| Formula | Space group | System | Method | Remark | Theoretical minimum direct band gap [eV] | experimental value |
|---|---|---|---|---|---|---|
| zirconium nitride fluoride (ZrNF) | F4̄3m, cubic | (110) surface, slab thickness = 3.6 Å | hybrid DFT (HSE06) | - | 4.887 | - |
| CuPt-ordered Ga2AsSb | R3m | (11-20) surface, 10.4 Å film | DFT (PBEsol) | - | 0.486 | bulk GaAs0.5Sb0.5 (alloy, F-43m): band gap 0.81 eV |
| ordered Ga₀.₇₅Al₀.₂₅N | Cm, monoclinic | (010) surface, slab thickness = 8.0 Å | HSE06@PBE | - | 3.052 | Ga0.75Al0.25N (alloy, P63mc): band gap 3.95 eV (film, 106 nm, 300 K, spectroscopic ellipsometry) |
| Na₂HgO₂ | I4/mmm, tetragonal | (110) surface, slab thickness = 9.8 Å | HSE06@PBE | - | 3.389 | - |
| tetragonal hafnium dioxide | - | - | HSEsol | - | 6.193 | HfO2 (monoclinic, P21/c): smallest direct gap 5.61 eV (powder, 300 K, diffuse reflectance) |
| chalcopyrite AGS | - | (110) surface, slab thickness = 8.2 Å | PBE0@PBE | - | 3.542 | bulk AgGaS2 (chalcopyrite, I-42d): band gap 2.75 eV |
| rhombohedral tungsten disulphide | - | - | DFT (PBE) | - | 1.845 | smallest direct gap 2.06 eV (3R, 77 K, A exciton transition energy, exciton binding not added) |
| Bi2Sb2Se3Te3 | Cm | sheet, 2 layers | r2SCAN+D3(BJ)-ATM | - | 0.811 | - |
| HfZrO4 | P21 | (100) surface, 15.1 Å film | HSE06@PBE | - | 5.403 | - |
| 3R-MoSSe | - | 2D sheet, 2 ML | HSE06@PBE | - | 1.624 | - |
| Hg2Zn3S5 | - | (11-20) film, about 8 Å thick (on the ordered crystal's own axes), with Se for the outermost S | PBE0@PBE | - | 3.085 | - |
| 4H-tin(IV) sulfide | - | 2D sheet, 3 ML | HSE06@PBE | - | 2.352 | bulk SnS2 (CdI2 type, P-3m1): smallest direct gap 2.88 eV (single crystal, forbidden direct transitions, optical absorption) |
| CaCl2 | Fm-3m | (110) surface, 9.4 Å film | DFT (PBEsol) | - | 4.606 | bulk CaCl2 (Pnnm): band gap 10.5 eV (single crystal, XPS and quantum yield) |
| β-gallium(II) selenide | P6₃/mmc, hexagonal | - | PBE+D3(BJ) | - | 0.845 | smallest direct gap 1.97 eV (powder, diffuse reflectance) |
| scheelite-type bismuth(III) arsenate | - | (001) surface, slab thickness = 11.6 Å | hybrid DFT (HSE06) | - | 4.093 | - |
| Al3As2Sb | Imm2 | (100) surface, 6.2 Å film | PBEsol+D3(BJ) | doubtful: the gap is so narrow that the bands may be crossed or inverted | 0.296 | - |
| LiZnN | F-43m | - | DFT (PBEsol) | - | 0.681 | band gap 1.91 eV (at an unstated temperature) |
| MgZnO2 | - | (11-20) film, about 8 Å thick ({110} on the underlying cubic axes) | HSE06@PBE | - | 3.779 | - |
| CdI2-type hafnium diselenide | - | 2D sheet, 2 ML | DFT-LDA | - | 1.264 | bulk HfSe2 (1T, P-3m1): smallest direct gap 2.02 eV (reflectivity) |
| rock-salt magnesium sulphide | Fm3̄m, cubic | (001) surface, slab thickness = 10.4 Å | HSE06@PBE | - | 4.386 | - |
| MoSeTe | P3̄m1, trigonal | 2D sheet, 2 ML | optB88-vdW | - | 1.121 | - |
| HfZrS4 | C2/m | - | GLLB-SC | - | 1.683 | - |
| Sc2In2AlN5 | Imm2 | - | DFT (PBE) | - | 1.487 | - |
| ScInO3 | R-3 | (0001) surface, 19.1 Å film | HSEsol | - | 4.463 | - |
| HfTiO4 | C2/m | - | WC | - | 3.420 | - |
| cubic argentous oxide | - | (111) surface, slab thickness = 10.9 Å | hybrid DFT (HSE06) | - | 1.499 | Ag2O (Pn-3m): band gap 1.46 eV (p-type) |
| CdO | F-43m | (110) surface, 5.4 Å film | HSE06+D3(BJ) | - | 1.919 | bulk CdO (rocksalt, Fm-3m): smallest direct gap 2.3 eV (optical band gap) |
| 2H-SiC | P63mc | (10-10) surface, 10.7 Å film, hydrogen-capped | DFT (PBEsol) | - | 2.924 | bulk SiC (cubic, F-43m): smallest direct gap 6.0 eV (300 K) |
| InGaN2 | P3m1 | (11-20) surface, 6.7 Å film | revPBE+D3(BJ) | - | 1.024 | In0.5Ga0.5N (alloy, wurtzite, P63mc): band gap 1.75 eV (film, 295 K, optical absorption) |
| InGaAlP3 | Imm2 | (010) surface, 5.9 Å film | HSE06@PBE | - | 1.467 | - |
| rutile SnO2 | P42/mnm | (100) surface, 11.9 Å film | HSE06@PBE | - | 3.029 | bulk SnO2 (rutile, P42/mnm): band gap 3.8 eV (powder, UV-vis-NIR diffuse reflectance) |
| rock-salt thallous bromide | - | (110) surface, slab thickness = 18.6 Å | PW91 | - | 2.272 | bulk TlBr (Pm-3m): smallest direct gap 3.02 eV |